First-principles data

Sn2SO, 2D slab; DFT (PBE); calculated minimum direct band gap: 1.607 eV
Hf3TiAl2C2 (P-3m1), P-3m1 order with 0% unlike pairs; DFT (PBEsol); ΔEf: -0.73 eV/atom
InGa2P3 (I-4m2); GLLB-SC; electron effective mass: 0.14 m₀
Pt3PdGeSi3 (Pm), +1% uniaxial strain along [100]; DFT-LDA; a-axis length: 5.626 Å; unit-cell edge length b: 3.560 Å; c: 5.955 Å; calculated density: 11.81 g cm⁻³; nearest-neighbor distance averaged over all atoms: 2.426 Å; min. Pt–1NN distance: 2.402 Å
CdMgSSe (P3m1); MACE-MPA-0 (machine-learned potential); elastic constant C44: 14.05 GPa; Poisson's ratio (Voigt–Reuss–Hill average): 0.350; longitudinal wave velocity of the polycrystalline aggregate: 4.173 km s⁻¹; polycrystalline shear wave velocity: 2.006 km s⁻¹; θD from the mean sound velocity: 224.7 K
ordered Hf0.25Zr0.5Ti0.25Se2 (P-42m); DFT (PBE); softest optical mode frequency at q = 0 (negative if unstable): -42.62 cm-1
ordered Mo0.5W0.5O3 (P4mm); DFT (PBE) (remark: without LO-TO splitting); highest Γ-point phonon frequency: 986 cm-1
ordered Cd2Sn0.5Si0.5O4 (I-4); HSEsol; calculated minimum direct band gap: 2.439 eV
TaRhIr2 (P4/mmm), at the lattice parameters of TaRhCo2; DFT (PBE); N(E) within ~0.2 eV of EF: 0.310 states/eV per atom; mean Fermi velocity ⟨vF⟩: 7.521 10⁵ m/s
ZnBi2Te4, sheet, +3.6% biaxial strain in its plane; DFT (PBE); nearest-neighbor distance averaged over all atoms: 3.043 Å; vertical distance between the top and bottom atoms: 10.41 Å; min. Bi–1NN distance: 3.084 Å; maximum first-shell bond length around bismuth: 3.325 Å
Ga5AlSb6 (Cm); DFT (PBE); cell volume per atom: 30.1 Å^3/atom
calcite-type aluminium orthoborate (R-3c); DFT (PBEsol); calculated Eg: 5.79 eV
GeSi2 (P-3m1), (0001) in-plane biaxial strain of +3.6%; PBE0; calculated Eg: 1.45 eV
2H-PbI2 (P-3m1), -0.75% biaxial strain in the (0001) plane; PBE+D3(BJ); softest optical mode frequency at q = 0 (negative if unstable): 62.81 cm-1; ε∞ (isotropic average): 6.299; mean long-wavelength refractive index: 2.510 [experiment: unstrained PbI2 (2H, P-3m1): electronic permittivity 6.1 (in the basal plane); unstrained PbI2 (P-3m1): refractive index 2.7]
ScVMo2 (P2/m), +3% biaxial strain in the (010) plane, other dimensions held; revPBE; N(E) within ~0.2 eV of EF: 1.131 states/eV per atom; mean Fermi velocity ⟨vF⟩: 3.253 10⁵ m/s; strain-induced change in total energy: 29.00 meV per atom; mean in-plane normal stress in the tension-positive convention: 8.476 GPa
murashkoite (iron(III) phosphide); r2SCAN meta-GGA; cell volume per atom: 11.3 Å^3/atom [experiment: volume 11.80 Å³/atom (diffraction)]